compound, symmetry, case, lab value, theory, remark, calculated smallest direct gap [eV]
ordered Cd0.25Zn0.75O, P-43m, -, "Cd0.25Zn0.75O (alloy, P63mc): band gap 2.46 eV (film, near-band-edge luminescence)", PBE, -, 0.290
Ca2ZnP2 (calcium zinc phosphide), I4/mmm, -, -, PBEsol, -, 1.073
Ca-Mg-Bi compound CaMg2Bi2, P-3m1, -, -, GW (G0W0@PBEsol), -, 1.034
ordered AlP0.5As0.5, P3m1, +2.4% (0001) biaxial strain, -, GW (G0W0@PBE), -, 2.352
rock-salt SrO, Fm-3m, -, "smallest direct gap 5.79 eV (NaCl type, single crystal, 2 K, direct gap at X point)", PBE, -, 3.476
c-BN, -, under uniaxial strain of +1.5% in the [110] direction, "BN (hexagonal (h-BN), P63/mmc): smallest direct gap 6.45 eV (film, doped, 300 K, photocurrent excitation spectroscopy)", GW (G0W0@PBE), -, 10.75
TiSiC2, P3m1, under uniaxial strain of +2.25% in the [11-20] direction, -, MS2, "doubtful: the k-points may have missed a band edge, or a crossing of bands", 1.286
cubic BAs, F-43m, -, "smallest direct gap 4.12 eV (zinc blende, 300 K, spectroscopic ellipsometry)", PBEsol, -, 3.258